DFT results

With PBE, we obtain for a (001) film of NbC (about 11 Å thick, with Sc for the outermost Nb) a work function of 3.27 eV.

Calculations on a two-dimensional structure of 4H-tin(IV) sulfide (1-layer) with PBEsol+D3 yield a VBM depth below vacuum of 7.07 eV. In experiments on SnS2 (P-3m1), the ionisation energy is 6.54 eV.

Calculations on α-aluminium oxide with r2SCAN yield a formation energy per atom of -3.31 eV/atom. When it is measured, the formation enthalpy is -1669.8 kJ/mol (α, 298 K).

Calculations on the (010) surface of In2SbAs (#8) (film 6.7 angstroms in thickness) with PBEsol yield a VBM depth below vacuum of 4.74 eV.

Calculations on a two-dimensional structure of V2ClF2Br3 with r2SCAN yield a calculated Eg of 0.49 eV.

Calculations on TaTiNb2O8 (Pmmm) with MACE-MPA-0 (machine-learned potential) yield a formation energy per atom of -2.79 eV/atom.

With PBE, we obtain for the (11-20) surface of B2AsSb (#160) (film 5.3 angstroms in thickness) (remark: doubtful: it includes the strain energy of another functional's geometry) a surface formation energy of 1.22 J/m2.

Calculations on palladium replacing ruthenium (PdRu) in BiRuO3 (#161) (doped with 12.5% palladium) with PW91 yield an electronic density of states near the Fermi level (within about 0.4 eV) of 0.608 states/eV per atom.

Calculations on the (11-20) surface of MgCdSSe (#160) (film 8.3 angstroms in thickness) with WC yield a calculated lowest direct band-gap energy E_dir of 2.367 eV.

With PBEsol, we obtain for CdTe (cadmium(II) telluride) a bulk modulus K of 41 GPa. Experiment gives it a bulk modulus of 42 GPa (zincblende, powder, high-pressure XRD).

With PBEsol, we obtain for TaGaP (P-62m) a cell length a of 6.915 Å and a unit-cell parameter c of 3.345 Å.

Calculations on bismuth replacing tellurium (BiTe) (next to 3 Re) in ReMoS2Te2 (#156) (1-in-8 replacement) with PBE+D3(BJ) yield a cell length a of 3.291 Å, a unit-cell parameter c of 12.87 Å, an average distance from the impurity site to the 3 nearest atoms of 2.911 Å and a change in cell volume per atom of 0.524 %.

With PET-OMAD-S (machine-learned potential), we obtain for the (11-20) surface of Lu2Pt2BiSb (#160) (film 6.9 angstroms in thickness) a surface formation energy of 1.16 J/m2.

Calculations on the (10-10) surface of NiAs-type VP (P63/mmc) (10.7 Å film) with PBE yield a work function of 4.74 eV.

Calculations on aluminum replacing tin (AlSn) in SnReS3Se (#156) (1-in-4 replacement) with MACE-MPA-0 (machine-learned potential) (remark: doubtful: it includes the strain energy of another functional's geometry) yield a substitutional energy of -1.89 eV.

With LDA, we obtain for scheelite-type lead(II) tungstate (#88) a mean atomic volume of 14.4 Å^3/atom. Experimentally, it has a volume of 14.81 Å³/atom (290 K, diffraction).

With PBE, we obtain for the (11-20) surface of Zn2SeTe (#156) (film 4.2 angstroms in thickness) an electron affinity of 3.14 eV.

Calculations on arsenic replacing tellurium (AsTe) (next to 1 Cd and 3 Hg) in Be2Cd2HgTe5 (#8) (1-in-15 replacement) with LDA yield a cell length a of 7.347 Å, a unit-cell edge length b of 4.248 Å, a unit-cell parameter c of 17.95 Å, an average distance from the impurity site to the 4 nearest atoms of 2.517 Å and a change in cell volume per atom of -2.018 %.

With HSE06, we obtain for the (110) surface of ZnTe (zinc telluride) (film 6.4 angstroms in thickness) an electron affinity of 3.51 eV. Experiment gives ZnTe (cubic, F-43m) an electron affinity of 3.53 eV (298 K).

With PBE, we obtain for GeSiO4 (#4) a CBM effective mass of 0.60 m0.

With vdW-DF-cx, we obtain for the (111) surface of L12 Fe3Pt (Pm-3m) (6.5 Å film) a work function of 4.72 eV.

Calculations on the (110) surface of RuCoNiAl (#216) (film 8.1 angstroms in thickness) with PBEsol yield an electronic density of states near the Fermi level (within about 0.2 eV) of 1.262 states/eV per atom, a spin polarization near EF of -20.28 % and a maximum spin magnetic moment on a single atom of 1.561 μB.

Calculations on the (100) surface of MoP2 (molybdenum diphosphide) (#12) (film 11.1 angstroms in thickness) with MACE-MPA-0 (machine-learned potential) yield a surface formation energy of 1.50 J/m2.

With PBEsol, we obtain for Zr2MoWO10 (#8) a formation energy per atom of -2.58 eV/atom.

With PBEsol, we obtain for CdHgZnS3 (#156) a CBM effective mass of 0.07 m0.

Calculations on Si substituting for Ga in zinc-blende GaP (F-43m) (25% Si) with PBE+D3 (remark: doubtful) yield a total spin magnetic moment of the cell of 0.000 μB and a maximum spin magnetic moment on a single atom of 0.000 μB.

Calculations on the (100) surface of TiRuO4 (#65) (film 9.7 angstroms in thickness) with WC (remark: doubtful: it includes the strain energy of another functional's geometry) yield a surface formation energy of 1.25 J/m2.

Calculations on YB6 (yttrium hexaboride) (#221) with PET-OMat-S (machine-learned potential) yield a mean atomic volume of 9.8 Å^3/atom.

With LDA, we obtain for the (110) surface of PtAl (#123) (film 13.5 angstroms in thickness) an electronic density of states near the Fermi level (within about 0.2 eV) of 0.322 states/eV per atom.

With optB88-vdW, we obtain for a neutral selenium monovacancy (VSe) (site 1 of 4) in HfSSe (#156) (36-atom supercell, elemental reference states) (remark: doubtful: it includes the strain energy of another functional's geometry) a formation energy of 3.69 eV.

Calculations on a two-dimensional structure of VPBr (#186) (2-layer-thick film) with PBE+D3(BJ) yield an electronic density of states near the Fermi level (within about 0.2 eV) of 0.862 states/eV per atom, a spin polarization near EF of -24.75 % and a maximum spin magnetic moment on a single atom of 0.345 μB.

With HSE06@PBE, we obtain for Ag4SeTe (#7) a calculated energy gap between occupied and unoccupied states of 0.191 eV.